Calculated properties

With DFT-r2SCAN, we obtain for ZrSr4O6 (space group R-3c) a theoretical smallest direct band-gap energy Eg,dir of 4.19 eV.
Calculations on Ruddlesden-Popper Sr3Cr2O7 (space group I4/mmm) with r2SCAN+U yield a theoretical smallest direct band-gap energy Eg,dir of 0.52 eV.
With DFT-HSE06, we obtain for monoclinic zinc tungsten oxide a theoretical smallest direct band-gap energy Eg,dir of 4.56 eV, a crystallographic density Dx of 7.85 g/cc and an E_compound − E_competing phases of 15 meV atom⁻¹. When it is measured, the density is 7.87 g/cm³.
Calculations on HgTeSe2 (space group P21) with HSE06+D3 yield a theoretical smallest direct band-gap energy Eg,dir of 1.64 eV, a crystallographic density Dx of 7.41 g/cc and an E_compound − E_competing phases of 49 meV atom⁻¹.
Calculations on TaSrF7 (space group P21/m) with r2SCAN0 yield a theoretical smallest direct band-gap energy Eg,dir of 9.32 eV, a crystallographic density Dx of 5.72 g/cc and an E_compound − E_competing phases of -115 meV atom⁻¹.
Calculations on barium tritelluride (BaTe3) (space group P-421m) with DFT-HSE06 yield a theoretical smallest direct band-gap energy Eg,dir of 1.59 eV.
With r2SCANh, we obtain for Sc2W3O12 (space group Pbcn) a theoretical smallest direct band-gap energy Eg,dir of 5.64 eV, a crystallographic density Dx of 4.45 g/cc and an E_compound − E_competing phases of -12 meV atom⁻¹. Experimentally, it has a density of 4.49 g/cm³.
Calculations on TlAsO2 (space group Cc) with DFT-HSE06 yield a theoretical smallest direct band-gap energy Eg,dir of 3.51 eV.
With DFT-HSE06, we obtain for In4SbAs3 (space group P-43m) a theoretical smallest direct band-gap energy Eg,dir of 0.21 eV and a theoretical E_gap with SO coupling of 0.00 eV.
Calculations on Ga3BN4 (space group Pmn21) with DFT-HSE06 yield a theoretical smallest direct band-gap energy Eg,dir of 4.03 eV.
With DFT-HSE06, we obtain for monoclinic indium digermanate a theoretical smallest direct band-gap energy Eg,dir of 3.86 eV and a theoretical E_gap with SO coupling of 3.86 eV. Measurements on it find a band gap of 4.43 eV.
Calculations on KSnAs (space group P63mc) with DFT-HSE06 yield a theoretical smallest direct band-gap energy Eg,dir of 0.92 eV.
With DFT-HSE06, we obtain for Zr3O3N2 (space group Cmcm) a theoretical smallest direct band-gap energy Eg,dir of 4.49 eV and a theoretical E_gap with SO coupling of 4.49 eV.
Calculations on beta-zinc diphosphide with DFT-r2SCAN yield a theoretical smallest direct band-gap energy Eg,dir of 0.97 eV. Experimentally, it has a band gap of 1.6 eV (beta, monoclinic, exciton optical spectroscopy).
With DFT-HSE06, we obtain for orthorhombic germanium disulphide a theoretical smallest direct band-gap energy Eg,dir of 3.61 eV.
With DFT-r2SCAN, we obtain for hafnium oxysulfide (HfOS) (space group P213) a theoretical smallest direct band-gap energy Eg,dir of 3.98 eV.
With DFT-HSE06, we obtain for Sn2Zn2SbAs3 (space group C2) a theoretical smallest direct band-gap energy Eg,dir of 0.53 eV.
Calculations on CdMgO2 (space group Pna21) with HSEsol yield a theoretical smallest direct band-gap energy Eg,dir of 2.86 eV, a crystallographic density Dx of 5.18 g/cc and an E_compound − E_competing phases of 86 meV atom⁻¹.
Calculations on As2Te2S (space group R-3m) with HSE06+D3 yield a theoretical smallest direct band-gap energy Eg,dir of 0.84 eV, a crystallographic density Dx of 6.14 g/cc and an E_compound − E_competing phases of 18 meV atom⁻¹.
Calculations on CCl2F2 (space group Fdd2) with DFT-HSE06 yield a theoretical smallest direct band-gap energy Eg,dir of 7.31 eV.
With DFT-HSE06, we obtain for ullmannite-type IrSbSe a theoretical smallest direct band-gap energy Eg,dir of 2.06 eV and a theoretical E_gap with SO coupling of 1.82 eV.
Calculations on AlZnPSe (space group Pmn21) with DFT-HSE06 yield a theoretical smallest direct band-gap energy Eg,dir of 2.84 eV.
With DFT-HSE06, we obtain for YSCl (space group Pmmn) a theoretical smallest direct band-gap energy Eg,dir of 3.91 eV.
Calculations on Cd2HgMgS4 (space group Pmn21) with DFT-HSE06 yield a theoretical smallest direct band-gap energy Eg,dir of 2.31 eV.